When Zr2InC MAX phase is calculated with DFT-PBE, the shear modulus of a randomly oriented polycrystal is 83.2 GPa, the orientation-averaged Young's modulus is 202 GPa, the Poisson's ratio (polycrystalline average) is 0.216, the single-crystal elastic constant C11 is 250 GPa, the single-crystal elastic constant C12 is 62.3 GPa and the single-crystal elastic constant C13 is 57.7 GPa.
We ran DFT-r2SCAN on CdI2-type TiCl2 in P-3m1 and found that its cohesive energy E_coh is 4.21 eV per atom.
When orthorhombic GdPd in No. 63 is calculated with BLYP, the V/N is 24.5 Å3/atom. Measurements on it find a volume of 22.41 Å³/atom (diffraction).
We ran r2SCANh on monoclinic BaCuB2O5 in No. 5 and found that its theoretical smallest valence-to-conduction band separation at the same k-point is 3.44 eV.
We ran r2SCANh on KTP-type thallium titanyl phosphate and found that its high-frequency relative permittivity is 4.00.
We ran rVV10 on NaCl-type ytterbium arsenide and found that its compression modulus is 60 GPa. When it is measured, the bulk modulus is 85 GPa (295 K, synchrotron powder X-ray diffraction under pressure).
We ran DFT-r2SCAN on D03 trimanganese silicide and found that its a is 5.647 Å. Measurements on it find a = 5.72 Å (D0_3).
We ran AM05, Reuss's bound, as under hydrostatic pressure on orthorhombic bismuth sulfide and found that its compression modulus is 23 GPa. Experimentally, it has a bulk modulus of 36.6 GPa (pressure-volume equation of state).
We ran DFT (LDA) on chalcopyrite-type zinc silicon phosphide (remark: of the electrons alone, at long wavelengths) and found that its index of refraction (n) is 3.30 and its double refraction is 0.0213. In the lab, it shows a refractive index of 3.31 (at 600 nm, in the basal plane, 300 K) and a size of the birefringence of 0.0065 (at 2066 nm, 77 K).
We ran r2SCAN0 on tetragonal Cs2PdSe8 in No. 142 and found that its V/N is 34.3 Å3/atom.
When titanium tin carbide MAX phase is calculated with BLYP, the shear modulus of a randomly oriented polycrystal is 76.6 GPa, the orientation-averaged Young's modulus is 189 GPa, the Poisson's ratio (polycrystalline average) is 0.232, the single-crystal elastic constant C11 is 229 GPa, the single-crystal elastic constant C12 is 77.6 GPa and the single-crystal elastic constant C13 is 56.0 GPa. In experiments on it, the shear modulus is 83.9 GPa, the Young's modulus is 207.4 GPa and the Poisson's ratio is 0.24.
We ran RPBE on NaBrO3 in P213 and found that its single-crystal elastic constant C33 is 30.8 GPa, its single-crystal elastic constant C44 is 11.2 GPa and its single-crystal elastic constant C66 is 11.2 GPa. When it is measured, the C44 is 15.1 GPa (298 K, ultrasonic pulse superposition).
We ran G₀W₀@HSE06 on orthorhombic Cs2Cd3Te4 in No. 72 (structure from r2SCAN with the rVV10 vdW correction) and found that its theoretical bandgap is 3.08 eV. As measured, it has a band gap of 2.45 eV (direct).
We ran r2SCANh on defect chalcopyrite cadmium thiogallate in No. 82 (at the r2SCAN geometry) and found that its theoretical bandgap is 3.34 eV. Experimentally, it has a band gap of 3.44 eV (defect chalcopyrite, 298 K).
When pyrochlore Y2Ti2O7 in Fd-3m is calculated with BEEF-vdW, the theoretical smallest valence-to-conduction band separation at the same k-point is 2.82 eV.
We ran rev-vdW-DF2 on B32 LiIn and found that its single-crystal elastic constant C33 is 36.0 GPa, its single-crystal elastic constant C44 is 26.2 GPa and its single-crystal elastic constant C66 is 26.2 GPa. In the lab, it shows a C44 of 26.66 GPa (single crystal, 293 K, ultrasonic).
When Yb-211 (BaYb2CuO5) is calculated with B3LYP, the net magnetization is 0.11 μB/atom.
We ran HSEsol on A15 trimolybdenum silicide and found that its V/N is 14.1 Å3/atom. In experiments on it, the volume is 14.61 Å³/atom (diffraction).
We ran r2SCAN+rVV10 on monoclinic Cu6Sn5 and found that its single-crystal elastic constant C33 is 154 GPa, its single-crystal elastic constant C44 is 39.2 GPa and its single-crystal elastic constant C66 is 44.1 GPa.
When tetragonal EuIrGe3 in No. 107 is calculated with HSE06+D3, the net magnetization is 1.38 μB/atom. In the lab, it shows a saturation moment per atom of 1.4 μB (single crystal, in a saturating field, high-field magnetization).
We ran HSE06+D3 on orthorhombic strontium zirconate in No. 62 and found that its formation energy from the elements is -3.52 eV per atom. As measured, it has a formation enthalpy of -1767.3 kJ/mol (298 K).
When δ-TaN in Fm-3m is calculated with r2SCAN-L, the V/N is 10.8 Å3/atom. In the lab, TaN (P6/mmm) shows a volume of 11.28 Å³/atom (diffraction).
When niobium tin carbide MAX phase is calculated with HSEsol, the formation energy from the elements is -0.59 eV per atom.
We ran r2SCAN+D4 on alpha-thorium dicarbide and found that its a is 6.713 Å, its lattice parameter b is 4.244 Å, its cell parameter along the c axis is 6.728 Å and its β angle is 103.58 degrees. As measured, it has a = 6.691, b = 4.231, c = 6.744 Å (monoclinic C2/c, powder, on the paper's own axes).